First-principles data

At the GAM level, a neutral Br vacancy in Na2HOBr (P21/m) (30-atom cell, from the pure elements) (remark: doubtful: it includes the strain energy of another functional's geometry) shows a ΔE_f of 3.64 eV.
According to r2SCAN, a neutral Al-on-V antisite in VRh6Al (P4/mmm) (32-atom cell) has a density of states within about 0.4 eV of the Fermi energy of 0.800 states/eV per atom.
At the r2SCAN level, the (110) surface of MgZrPdZn (F-43m) (9.2 Å film) shows a density of states within about 0.2 eV of the Fermi energy of 0.613 states/eV per atom.
At the PET-OMat-S (machine-learned potential) level, the (1 0 0) surface plane of UIrSi3 (I4mm, No. 107) (6.2 Å thick) shows a surface energy σ of 1.34 J/m^2.
According to r2SCAN, the (110) surface of Sr2RuH6 (Fm-3m) (8.0 Å film) has an IP of 4.01 eV.
At the PET-MAD-S 1.6 (machine-learned potential) level, the (1 1 0) surface plane of BaCd2 (Imma, No. 74) (8.8 Å thick) shows a surface energy σ of 0.64 J/m^2.
At the N12-SX level, the (11-20) surface plane of CuInS2 (copper indium sulfide) (R3m, No. 160) (5.8 Å thick) shows an IP of 5.22 eV. As measured, CuInS2 (I-42d) has an ionisation energy of 5.05 eV.
At the SG4 level, CaNbIr2Al (I-4m2, No. 119) (remark: doubtful: it includes the strain energy of another functional's geometry) shows a formation energy from the elements of -0.52 eV per atom.
According to HSE12s, the (100) surface of BaFeCoP2 (I-4m2) (3.7 Å film) has a total magnetic moment per atom of 1.00 μB per atom.
According to mBEEF, the (11-20) surface plane of Ga2Al2NP3 (R3m, No. 160) (5.5 Å thick) has a CBM depth below vacuum of 4.65 eV.
According to SCAN, the (0 1 0) surface plane of BaS2 (barium disulfide) (C2/c, No. 15) (7.0 Å thick) has a CBM depth below vacuum of 1.95 eV.
According to r2SCAN, RbCeSe2 (R-3m, No. 166) has a volume per atom of 33.5 Å3/atom. Experiment gives it a volume of 32.86 Å³/atom (153 K, diffraction).
At the r2SCAN level, neutral O at an interstitial site (O(i)) in Cu3TaS3Te (R3m, No. 160) (periodic cell with 32 atoms) shows a largest atomic shift in the host crystal of 0.745 Å.
At the SevenNet-0 (machine-learned potential) level, Hf5ZrMnZn5 (Imm2, No. 44) shows a formation energy from the elements of -0.21 eV per atom.
According to LAK, a neutral Zr antisite on the Bi site (ZrBi) in Hf3Zr3AlBi2 (P-62m, No. 189) (27-atom cell, chemical potentials of the pure elements) (remark: doubtful: it includes the strain energy of another functional's geometry) has a ΔE_f of 3.03 eV.
At the r2SCAN level, the (100) surface of Mg2Cd3Te5 (I-4m2) (4.6 Å film) shows an IP of 5.83 eV.